According to DFT (PBE), LaSbTe in P4/nmm (remark: doubtful) has a DOS within ~0.4 eV of EF of 0.221 states/eV per atom.
According to DFT (PBEsol), FeB(001) surface in Pnma (9.9 Å film) has a mean distance to the closest neighbouring atom of 1.914 Å, a geometric slab thickness excluding atomic radii of 8.889 Å and a shortest nearest-neighbor distance of 1.685 Å.
At the MACE-MPA-0+D3(BJ) (machine-learned potential) level, cubic spinel In2CdO4 shows a cell volume per atom of 14 Å^3/atom. In experiments on In2CdO4 (Fd-3m), the volume is 13.75 Å³/atom (diffraction).
At the rev-vdW-DF2 level, a freestanding sheet of ZrHfN2Cl2 in C2/m (2 layers) shows an orientationally averaged effective hole mass (harmonic average) of 2.054 m_e.
At the DFT-LDA level, NbTaC2 in P4/mmm shows a cell volume per atom of 11 Å^3/atom.
At the HSE06 hybrid DFT level, a freestanding sheet of CdI2-type HfS2 (4 layers) shows an E_vac − E_CBM of 5.0 eV.
At the DFT (PBE) level, a neutral O interstitial defect in MnS in I-4m2 (32-atom cell) shows a max. displacement of host atoms of 0.338 Å.
According to DFT (PBEsol), BaSbBr in Fdd2 has a calculated Eg of 0.0 eV.
According to DFT (PBE), BaSrTi2O6 in R3m has a formation energy from the elements of -3.1 eV per atom.
At the DFT (PBEsol) level, the (100) surface of Ni2GaSb in Pmn21 (7.3 Å film) shows a DOS within ~0.2 eV of EF of 0.727 states/eV per atom.
According to r2SCAN meta-GGA, the (100) surface of In4GaAs5 in Imm2 (8.6 Å film) has an ionisation energy of 5.2 eV.
At the WC level, Si substituting for Sc in a sheet of ScTeCl (under +1% of biaxial strain in its plane, 25% Si) (remark: doubtful: the moment doesn't fit the electron count, so bands are partly filled on this k-mesh) shows a total spin magnetic moment of the cell of 0.875 μB and a largest local magnetic moment (spin contribution) of 0.221 μB.
At the DFT (PBEsol) level, Ti3CN2 in P-3m1 shows an incompressibility of 288 GPa.
At the PW91 level, HfZrBr6Cl2 in P1 shows a calculated Eg of 2.9 eV.
According to DFT (PBEsol), Sc2CoLi in Fm-3m has a DOS within ~0.4 eV of EF of 0.656 states/eV per atom.
At the vdW-DF-cx level, HfTiZr2O8 in C222 shows a formation energy from the elements of -3.6 eV per atom.
According to DFT (PBE), monoclinic CuF2(010) surface in P21/c (9.3 Å film) (remark: doubtful) has a work function of 7.4 eV.
At the DFT (PBE) level, the (100) surface of AgCuAs2S2 in Pmn21 (7.8 Å film) shows an ionisation energy of 5.1 eV.
According to DFT (PBEsol), a sheet of Hf2SnS6 has a unit-cell edge length a of 3.609 Å, a lattice constant b of 18.91 Å and a vertical height h between the lowest and highest atoms of 3.120 Å.
At the rev-vdW-DF2 level, a freestanding sheet of AlAgCl4 in C2/m (4 layers) shows an ionisation energy of 6.7 eV.
According to SevenNet-0 (machine-learned potential), AlGa2InO6 in Cm has an incompressibility of 145 GPa.
At the optB88-vdW level, Ga2InP3 in Imm2 (remark: doubtful: it includes the strain energy of another functional's geometry) shows a formation energy from the elements of -0.3 eV per atom.
At the r2SCAN meta-GGA level, the (110) surface of rock-salt BaSe in Fm-3m (13.9 Å film) shows a mean distance to the closest neighbouring atom of 3.214 Å, a geometric slab thickness excluding atomic radii of 11.56 Å and a shortest nearest-neighbor distance of 3.172 Å.
According to vdW-DF-cx, SnHfO4(101) surface in I41/amd (9.7 Å film) has an E_vac − E_CBM of 4.6 eV.